Computed values

AM05 run on Zr3CrIn2C2 (space group P3m1, #156) (remark: doubtful: it includes the strain energy of another functional's geometry) finished: ΔEf = -0.5 eV per atom
MACE-MPA-0 (machine-learned potential) run on Cu2ZnSnSTe3 (space group Cm, #8) finished: arithmetic mean of the Voigt and Reuss shear moduli = 17.80 GPa, aggregate Young's modulus Y (VRH) = 47.30 GPa, VRH Poisson's ratio = 0.329, longitudinal acoustic velocity (polycrystalline average) = 3.544 km/s, aggregate shear-wave velocity VS = 1.791 km/s, Debye temperature ΘD from the average sound velocity = 198.9 K
rSCAN run on PdNi2 (space group P-3m1, #164), +1.5% biaxial strain in the (0001) plane (remark: doubtful: the run may have ended in a false, metastable or unconverged electronic or spin state) finished: N(E) within ~0.2 eV of EF = 0.991 states/eV per atom, mean Fermi speed = 3.103 10⁵ m/s, largest single-site spin moment (m_max) = 0.001 μB
PET-OMat-S (machine-learned potential) run on Hf8Ru3Pd (space group P4/mmm) finished: lowest zone-center optical phonon frequency (negative if imaginary) = 31.79 cm-1
hybrid DFT (HSE06) run on delafossite AgAlO2 (space group R-3m, #166) finished: theoretical band gap Eg = 2.9 eV [measured: optical gap 3.6 eV (powder, diffuse reflectance)]
PET-OMat-S (machine-learned potential) run on CrRh5 (space group P4/mmm), +1.2% uniaxial strain along [100] finished: elastic strain energy = 2.258 meV atom⁻¹, uniaxial tensile stress (negative in compression) = 4.341 GPa
DFT (PBEsol) run on TiPtSi (space group P-62m, #189) finished: bulk elastic modulus = 205 GPa
PET-OMat-S (machine-learned potential) run on Co2ZnSn4 (space group R-3m, #166) (remark: without LO-TO splitting) finished: highest Γ-point phonon frequency = 210 cm-1
EAM (force field) run on Cu2Al5 (space group I4/mmm, #139), -0.75% biaxial strain in the (100) plane finished: elastic strain energy = 1.111 meV atom⁻¹, ⟨σ∥⟩ (tension positive) = -1.661 GPa
PBE+U run on Fe3CoCr8O16 (space group P-4m2) finished: lattice parameter a = 6.038 angstrom, unit-cell edge length c = 8.490 angstrom
r²SCAN+rVV10 run on Mo2S2SeTe, two-dimensional structure (remark: doubtful) finished: ionisation energy = 5.9 eV
hybrid DFT (HSE06) run on Ag3Cd2SbO6 (space group C2/m, #12), on the lattice of Ag3Cd2BiO6 finished: theoretical band gap Eg = 1.4 eV
DFT (r2SCAN) run on NbW4Mo2 (space group Cm, #8), +1.5% biaxial strain in the (001) plane finished: V/N = 16 Å³/atom
DFT (r2SCAN) run on ScAl2GeNO (space group R-3m, #166) finished: density = 4.010 g/cm3, mean distance to the closest neighbouring atom = 2.131 angstrom, lattice parameter a = 3.163 angstrom, unit-cell edge length c = 57.79 angstrom, mean distance d_avg of the 3 nearest atoms from the Ge site = 2.749 angstrom
DFT (r2SCAN) run on TiRu2Al (space group P4/mmm, #123) finished: V/N = 14 Å³/atom
DFT (PBEsol) run on Sc4TiSe3 (space group Cmmm, #65) (remark: not the ground state) finished: lowest zone-center optical phonon frequency (negative if imaginary) = -70.05 cm-1